Within MEAM (force field), Ni5Fe3 in Cmmm is found to have a V/N of 11.4 Å³ per atom.
The (010) surface of RhZn2Ga in P21/m (6.2 Å film) was studied in DFT (r2SCAN), where its WF equals 4.61 eV.
Copper-site iron in Cu2AgPS4 in Pmn21 (1 in every 8 substituted) was studied in DFT-PBEsol, where its theoretical maximum bandgap in the neighbourhood of the Fermi energy equals 0.543 eV and its theoretical gap between the highest occupied and lowest unoccupied levels equals 0.543 eV.
K2LaReN4 in I-4 was studied in r2SCAN+SOC (remark: doubtful: it includes the strain energy of another functional's geometry), where its formation energy per atom equals -0.75 eV atom⁻¹.
The (010) surface plane of NbAlSc2O7 in Cm (film 4.4 angstroms in thickness) was studied in DFT-PBEsol, where its E_vac − E_CBM equals 2.24 eV.
Within DFT (r2SCAN), titanium-site ruthenium in L12 Rh3Ti (1 in every 8 substituted) is found to have an average DOS within approximately ±0.4 eV of the Fermi level of 0.770 states/eV per atom.
Within DFT (r2SCAN), a neutral vacant silicon site (site 2 of 5) in Ti7WSi5Ge3 in Pm (32-site supercell, all Δμ = 0 relative to the elemental phases) (remark: doubtful: it includes the strain energy of another functional's geometry) is found to have a formation energy of 1.80 eV.
As measured, YSi2 (P6/mmm) has a = 3.85, c = 4.14 Å (AlB2 type). Within DFT (r2SCAN), AlB2-type yttrium disilicide is found to have a lattice parameter a of 4.080 Å and a cell parameter along the c axis of 3.980 Å.
Within hybrid DFT (HSE06), tellurium-site sulfur in InCuSiTe4 in I-4 (1 in every 20 substituted) is found to have a theoretical maximum bandgap in the neighbourhood of the Fermi energy of 1.862 eV and a theoretical gap between the highest occupied and lowest unoccupied levels of 1.862 eV.
GaHf3C in Cmcm was studied in DFT-PBEsol, where its compression modulus equals 156 GPa.
Within DFT-PBEsol, Al3YO6 in C2/c is found to have a formation energy per atom of -3.21 eV atom⁻¹.
A neutral palladium-on-niobium antisite defect (8-fold site) in PdNb8 in I4/mmm (cell size N_atoms = 27) was studied in r2SCAN+SOC, where its average DOS within approximately ±0.4 eV of the Fermi level equals 0.934 states/eV per atom.
A neutral nitrogen-on-carbon antisite defect (site 1 of 2) in Zr5C4N in Immm (cell size N_atoms = 30) was studied in DFT-PBEsol, where its average DOS within approximately ±0.4 eV of the Fermi level equals 0.187 states/eV per atom.
A slab model of the (110) surface of WTa3 (~9 Å thick) was studied in DFT-PBEsol, where its average DOS within approximately ±0.2 eV of the Fermi level equals 0.996 states/eV per atom.
Ge3Si in P21/m was studied in hybrid DFT (HSE06), where its smallest separation between two non-hydrogen atoms equals 2.386 Å.
Within DFT-PBEsol, zinc-site gallium (6-fold site) in SnZn8Au6 in R-3 (1 in every 16 substituted) is found to have a lattice parameter a of 7.556 Å, a cell parameter along the c axis of 16.05 Å, an average distance from the impurity site to the 6 nearest atoms of 2.635 Å and an atomic volume change ΔΩ/Ω_0 of 0.316 %.
The (11-20) surface plane of PtCaAs in P-6m2 (film 10.5 angstroms in thickness) was studied in DFT-PBEsol, where its WF equals 4.08 eV.
When BiVO4 (I41/amd) is measured, the volume is 14.63 Å³/atom (diffraction). Within rVV10, tetragonal zircon BiVO4 in I41/amd is found to have a V/N of 14.8 Å³ per atom.
Gallium-site cadmium (4-fold site) in Ga2Au2Y in Cmme (1 in every 12 substituted) was studied in DFT-PBEsol, where its energy of substitution equals 0.57 eV.
Within HISS, the (10-10) surface plane of Pb2K2Ge2O7 in P-3 (film 10.0 angstroms in thickness) (remark: doubtful: it includes the strain energy of another functional's geometry) is found to have an E_surf of 0.68 J m-2.
Within TPSS, a neutral vacant phosphorus site (site 1 of 2) in Al3PAsSb in P1 (48-site supercell, all Δμ = 0 relative to the elemental phases) (remark: doubtful: it includes the strain energy of another functional's geometry) is found to have a formation energy of 4.02 eV.
Within DFT (LDA), a two-dimensional crystal of Sn2HfS4Se2 in C2/m (number of layers: 2) is found to have an E_vac − E_CBM of 5.86 eV.
Within rMS-RPBEl, a neutral arsenic-on-antimony antisite defect (site 2 of 2) in ordered AlAs0.75Sb0.25 in P3m1 (64-site supercell, all Δμ = 0 relative to the elemental phases) (remark: doubtful: it includes the strain energy of another functional's geometry) is found to have a formation energy of -1.05 eV.
Nickel-site platinum (site 1 of 3) in Ni3Fe3Mn in R3m (16.7% Pt substitution) was studied in DFT-PBEsol (remark: doubtful), where its average DOS within approximately ±0.4 eV of the Fermi level equals 1.383 states/eV per atom, its spin polarization near the Fermi level equals -23.22 %, its total spin moment m_s of the cell equals 12.24 μ_B and its highest spin moment of any atom equals 2.498 μ_B.
Within PBEsol+SOC, MnBaP2Se8 in P-3 is found to have a magnetic moment of 0.25 μ_B/atom.
The (110) surface plane of In3NP2 in Cmc21 (film 3.8 angstroms in thickness) was studied in vdW-DF-C09, where its E_vac − E_CBM equals 3.36 eV.
Within DFT (r2SCAN), GaNiV4 in Cmmm is found to have an average DOS within approximately ±0.2 eV of the Fermi level of 0.670 states/eV per atom.
A neutral vacant barium site in Sr7Ba2 in P-31m (cell size N_atoms = 27) was studied in DFT (r2SCAN), where its average outward displacement of the defect's nearest neighbors equals -0.045 Å and its maximum change in position of a host atom equals 0.183 Å.
Within hybrid DFT (HSE06), the (010) surface plane of ordered PbS0.2Se0.4Te0.4 in C2/m (film 6.6 angstroms in thickness) is found to have a theoretical band-gap energy of 0.26 eV.
Rhodium-site platinum (12-fold site) in Rh3YP in I4mm (1 in every 15 substituted) was studied in TM (remark: doubtful: it includes the strain energy of another functional's geometry), where its energy of substitution equals -0.27 eV.
Within hybrid DFT (HSE06), a neutral vacant scandium site (next to 6 Cu, 2 Mg and 6 Sc) in Cu5Sc6Mg in Cmmm (36-site supercell, all Δμ = 0 relative to the elemental phases) (remark: doubtful: it includes the strain energy of another functional's geometry) is found to have a formation energy of 0.58 eV.
Within DFT-PBEsol, the (100) surface of LaInO in P4/nmm (6.1 Å film) (remark: doubtful) is found to have an average DOS within approximately ±0.2 eV of the Fermi level of 0.608 states/eV per atom.